Computed values

- tetragonal CsMo$_2$F$_7$ [P4/mmm, No. 123]: r²SCAN+U V/N 18.5 Å^3/atom
- rhombohedral KSrTiNbO$_6$ [R3m, No. 160]: r2SCAN V/N 12.5 Å^3/atom
- ZrTaNbTe6 [P312]: r²SCAN+D4 V/N 28.8 Å^3/atom
- tetragonal LiNdPb$_6$ [P4/mmm, No. 123]: r2SCAN V/N 28.6 Å^3/atom
- MnFeVO5 [C2/c]: r2SCAN V/N 12.3 Å^3/atom
- monoclinic TlF$_2$ [P2$_1$/c, No. 14]: r²SCAN+rVV10 V/N 16.9 Å^3/atom
- tetragonal Tl$_4$BiO$_2$F$_3$ [P4/nmm, No. 129]: r²SCAN+rVV10 V/N 21.0 Å^3/atom
- Be3As2 [Ia-3]: r²SCAN+rVV10 V/N 14.8 Å^3/atom
- rhombohedral K2Sn2O3 [R-3m]: r²SCAN+rVV10 V/N 20.7 Å^3/atom; vs lab value: volume = 21.28 Å³/atom (diffraction)
- thiospinel MgCr$_2$S$_4$: r²SCAN+rVV10 V/N 18.7 Å^3/atom
- tetragonal AgAl$_5$Se$_8$ [P$\bar{4}$2m, No. 111]: r2SCAN V/N 25.0 Å^3/atom
- IrPtCu2 [P4/mmm]: PBE V/N 13.6 Å^3/atom